crystal	symmetry	case	theory	remark	result	measured
Al2B3Ga2Sb7	I-4m2	-	PET-OMAD-S (machine-learned potential)	-	lowest zone-centre optic mode frequency (negative when imaginary) 37.73 1/cm; Tr(κ_L)/3 at 300 K 22.71 W/(m K); lattice thermal conductivity perpendicular to the c axis at 300 K 28.13 W/(m K); directionally averaged lattice thermal conductivity at 300 K without isotope scattering 23.59 W/(m K)	-
tetragonal MoO4Sr	-	-	PET-OMat-S (machine-learned potential)	-	volume per atom 15 A^3/atom	volume = 14.71 Å³/atom (diffraction)
Al2NP	Pmn21	-	PBEsol+D3	-	lowest zone-centre optic mode frequency (negative when imaginary) 79.30 1/cm	-
Mg2ZrCu	I4/mmm	-	HSE06	-	volume per atom 19 A^3/atom	-
NaN3	I4/mcm	-	r2SCAN+D3(BJ)-ATM	-	hole effective mass (harmonic mean over directions) 1.471 m₀	-
In3Ga2AsSb4	R3m	-2.25% uniaxial strain along [0001]	SOGGA	-	E_strained − E_unstrained 3.881 meV atom⁻¹; longitudinal stress in uniaxial tension (+) or compression (−) -1.766 GPa	-
La2PdRu	P4/mmm	-	LDA	-	ΔE_f -0.4 eV per atom	-
I4PbTl2	C2/m	-	MN12-SX	-	computed minimum direct band gap 2.875 eV	-
RbS2Y	P-3m1	-	MS2	-	computed band gap 2.8 eV	RbS2Y (R-3m): band gap = 4.04 eV (doped, band edge in photoluminescence excitation)
Ge2P2Te5	P-3m1	-	optB88-vdW	-	computed minimum direct band gap 0.312 eV	-
N2SiZn	I-42d	at 3 GPa	PET-MAD-S 1.6+D3(BJ) (machine-learned potential)	-	Tr(κ_L)/3 at 300 K 59.32 W/(m K); lattice thermal conductivity perpendicular to the c axis at 300 K 58.54 W/(m K); lattice thermal conductivity κ_L along c at 300 K 60.88 W/(m K); directionally averaged lattice thermal conductivity at 300 K without isotope scattering 63.56 W/(m K)	-
In2O6SiZn	R-3	-	PET-OMat-S+D3(BJ) (machine-learned potential)	-	volume per atom 11 A^3/atom	-
Bi2STeCl2	P3m1	+2% uniaxial strain along [0001], other dimensions held	LDA	-	E_strained − E_unstrained 0.707 meV atom⁻¹; longitudinal stress in uniaxial tension (+) or compression (−) 0.475 GPa	-
AgBaZn6	P4/mmm	-	HSE06	without LO-TO splitting	highest-frequency Γ mode without LO–TO splitting 167 1/cm	-
BeTe4Zn3	P-43m	+1.5% biaxial strain in the (111) plane, other dimensions held	r2SCAN	-	lowest zone-centre optic mode frequency (negative when imaginary) 61.12 1/cm; mean clamped-ion dielectric constant 7.603; isotropically averaged refractive index n(λ → ∞) 2.757; refractive index difference n_e − n_o -0.019	-
MgO3Ti	C2/m	-	HSE06	-	computed minimum direct band gap 5.588 eV	MgO3Ti (R-3): band gap = 3.7 eV (298 K)
SnTi	P63/mmc	on the lattice of TiGe	MS2	-	D(E) averaged from about 0.2 eV below to about 0.2 eV above E_F 0.539 states/eV per atom; average Fermi velocity 3.428 10⁵ m/s	-
SrCa3Sn2O8	Pm	-	r2SCAN	-	average electron effective mass 0.38 m₀	-
AgGaMgRh	F-43m	-	HSE12s	without LO-TO splitting	highest-frequency Γ mode without LO–TO splitting 276 1/cm	-
Hf2S4Se2Zr	Cm	-	rVV10	-	volume per atom 24 A^3/atom	-
NiRuY2Zn	Imm2	-	HSEsol	-	computed band gap 0.0 eV	-
Cd3ZnIn2	P4/mmm	-	PBEsol	-	D(E) averaged from about 0.2 eV below to about 0.2 eV above E_F 0.371 states/eV per atom; free-carrier plasma energy averaged over all directions 9.240 eV; free-carrier plasma energy in the ab plane 9.600 eV; Drude plasma frequency for light polarized along c 8.474 eV; ρ × λ (directional average) 8.288 10⁻¹⁶ Ω m²; resistivity–mean free path product in the basal plane 7.822 10⁻¹⁶ Ω m²	-
BeMg7Se8	P3m1	-	PET-OMat-S+D3(BJ) (machine-learned potential)	-	polycrystalline shear wave velocity 2.165 km s⁻¹; Debye temperature (elastic) 249.7 K	-
ordered Sc0.2In0.6Ga0.2N	R3m	-1.5% biaxial strain in the (0001) plane	PBEsol	-	E_strained − E_unstrained 5.854 meV atom⁻¹; average in-plane stress (tensile positive) -4.419 GPa	-